Computed values

rev-vdW-DF2 predicts that a 2D slab of rhombohedral germanium monoselenide (R3m, No. 160) (1 monolayer) has a computed E_gap of 2.27 eV. As measured, GeSe (Pnma) has a band gap of 1.26 eV (nanostructure, 4 layers, diffuse reflectance).

PBEsol gives Sc substituting for La in rock-salt LaTe (Fm-3m) (1 in 16) (remark: doubtful: it includes the strain energy of another functional's geometry) a ΔE_sub of 1.28 eV.

PBE gives the (110) face of stishovite (silicon dioxide) (P42/mnm, No. 136) (thickness t = 11.9 Å) a valence band maximum below the vacuum level of 7.96 eV. In the lab, SiO2 (amorphous) shows an ionisation energy of 9.4 eV.

PBE gives orthorhombic CoFe2Mn (Imma, No. 74) a total magnetic moment per atom of 2.00 Bohr magnetons per atom.

PW91 gives a neutral Ti vacancy in BeTiB (P-6m2) (24-atom cell, from the pure elements) (remark: doubtful: it includes the strain energy of another functional's geometry) a defect formation enthalpy ΔH_f of 5.49 eV.

r2SCAN predicts that a C substitutional on N in wurtzite indium(III) nitride (12.5% C-doped) has a lattice parameter along the a axis of 3.555 Å, a cell length c of 5.782 Å, an avg. dopant–NN distance (4 neighbors) of 2.180 Å and a ΔV_atom/V_atom of 1.108 %.

PBE predicts that the (001) face of GdFeO3-type monostrontium ruthenate (thickness t = 11.2 Å) has a workfunction of 4.32 eV. When SrRuO3 (perovskite, Pnma) is measured, the work function is 5.2 eV.

PBE gives rhombohedral Ga2V3Nb3 (R32, No. 155) an atomic volume of 15.6 Å³ per atom.

PBE+D4 predicts that a neutral vacant In site (site 1 of 2) in monoclinic AlGaInN3 (Cm, No. 8) (24-atom supercell) has a total magnetization of the cell of 3 Bohr magnetons and a largest on-site spin moment of 0.515 Bohr magnetons.

PBE gives monoclinic InAl5P4As2 (Cm, No. 8) a harmonic mean of the directional hole effective masses of 0.274 m0 and a mixing enthalpy with respect to Cm In3P2As and Cm Al3P2As of 18.51 meV/atom.

r2SCAN gives the (100) face of D022 titanium trialuminide (thickness t = 7.6 Å) a N(E) within ~0.2 eV of E_F of 0.661 states/eV per atom.

PBEsol predicts that monoclinic PtPd3Ge2Si2 (Cm, No. 8) has a N(E) within ~0.4 eV of E_F of 0.262 states/eV per atom.